DFT results

Compound  Space group  Case  experimental value  Functional  Remark  Result
CeAgCd2  Fm-3m  (110) surface, 5.0 Å film  -  r²SCAN  -  density of electronic states g(E) within roughly 0.2 eV on either side of the Fermi level 2.071 states/eV per atom; spin polarisation in the vicinity of the Fermi level 75.93 %; max. atomic spin moment m_s 0.918 Bohr magnetons
triclinic ordered Ta0.5Nb0.5C  P-1, triclinic  neutral Nb vacancy defect (site 1 of 2), simulation box of 32 atoms  -  PBEsol  -  density of electronic states g(E) within roughly 0.4 eV on either side of the Fermi level 0.314 states/eV per atom
A15 triniobium aluminide  -  -  band gap 0 eV (a metal, no gap)  HISS  -  computed E_g 0.00 eV
rhombohedral Ga6AlAs7  R3, rhombohedral  neutral As vacancy defect (site 3 of 3), 42 atoms per supercell, pure elements as reference  -  GAM  doubtful: it includes the strain energy of another functional's geometry  E_f 2.74 eV
hexagonal MgZn2S3  P63mc, hexagonal  neutral Zn vacancy defect (site 2 of 2), simulation box of 36 atoms  -  DSH  doubtful: the moment doesn't fit the electron count, so bands are partly filled on this k-mesh  computed width of the largest electronic gap close to E_F 2.945 eV; computed HOMO-LUMO gap 0.000 eV; total spin moment per cell 1 Bohr magnetons; max. atomic spin moment m_s 0.518 Bohr magnetons
orthorhombic Ti6InBi  Amm2, orthorhombic  neutral antisite In on the Ti sublattice (site 4 of 4), simulation box of 32 atoms  -  mBEEF  -  density of electronic states g(E) within roughly 0.4 eV on either side of the Fermi level 1.130 states/eV per atom
BaAgF6  R-3m  (11-20) surface, 7.5 Å film  -  BLYP  -  γ_surf 0.20 J m-2
tetragonal Ca2Ru2O7  I41/amd, tetragonal  In substituting for Ru, 1/8 substitution  -  vdW-DF2  -  density of electronic states g(E) within roughly 0.4 eV on either side of the Fermi level 0.729 states/eV per atom
rhombohedral Sb2SSe2  R3m, rhombohedral  -  -  rVV10  -  elastic constant C33 46.49 GPa; elastic constant C44 24.45 GPa; isotropic Poisson ratio (VRH) 0.258
rhombohedral In4BiSb3O8  R-3m, rhombohedral  -  -  HSE06  -  computed E_g 0.00 eV
CaY2Te3  -  (010)-oriented film, thickness ≈ 9 Å, Pb substituted for the outermost Ca  -  LDA  -  work function φ 3.39 eV
MgHgZnTe3  Cm  (010) surface, 4.5 Å film  -  PBEsol  -  IP 5.42 eV
tetragonal Rh5AgIn4  P4/mmm, tetragonal  (101)-oriented surface, film thickness 9.4 Å  -  r²SCAN  -  γ_surf 1.91 J m-2
VPt3  -  (001)-oriented film, ~9 Å thick ({0001} of the parent hexagonal lattice)  -  PBEsol  -  work function φ 5.35 eV
trigonal Pt3Pd2Cu  P-3m1, trigonal  (10-10)-oriented surface, film thickness 7.1 Å  -  LDA  doubtful: it includes the strain energy of another functional's geometry  γ_surf 2.48 J m-2
hexagonal ordered In0.5Ga0.5S  P63mc, hexagonal  neutral antisite Ga on the In sublattice, simulation box of 32 atoms  -  HSEsol  -  computed width of the largest electronic gap close to E_F 1.915 eV; computed HOMO-LUMO gap 1.915 eV
hexagonal Sc4SnC2Se  P-6m2, hexagonal  -  -  LDA  -  computed E_g 0.00 eV
hexagonal Ca3PtGa3Sn2  P-62m, hexagonal  (10-10)-oriented surface, film thickness 18.7 Å  -  HSE06  -  density of electronic states g(E) within roughly 0.2 eV on either side of the Fermi level 0.365 states/eV per atom
monoclinic Ga6NP3As2  Pm, monoclinic  -  -  HSE06  -  computed HOMO-LUMO gap 0.196 eV
AlNbCN  P3m1  (11-20) surface, 4.8 Å film  -  r²SCAN  -  work function φ 3.44 eV
cubic Fe11Si5  Pm-3m, cubic  Sn substituting for Fe (next to 8 Fe), doped with 4.55% tin  -  PBEsol  -  density of electronic states g(E) within roughly 0.4 eV on either side of the Fermi level 0.715 states/eV per atom; spin polarisation in the vicinity of the Fermi level 35.07 %; total spin moment per cell 20.12 Bohr magnetons; max. atomic spin moment m_s 2.581 Bohr magnetons
orthorhombic K2AgSb  Cmcm, orthorhombic  -  K2AgSb (C2221): volume 33.97 Å³/atom (diffraction)  SOGGA  -  average volume per atom 32.9 Å³ per atom
tetragonal TaNb14Mo  P4/mmm, tetragonal  neutral Nb vacancy defect (site 3 of 5), simulation box of 32 atoms  -  r²SCAN  -  density of electronic states g(E) within roughly 0.4 eV on either side of the Fermi level 1.196 states/eV per atom
LiCuAl2Se4  I-42m  -  -  PBEsol+D3  -  polycrystalline shear modulus in the Voigt-Reuss-Hill approximation 21.80 GPa; Hill Young's modulus E_H 58.45 GPa; elastic constant C11 78.40 GPa; elastic constant C12 55.38 GPa; elastic constant C13 49.77 GPa; elastic constant C33 83.28 GPa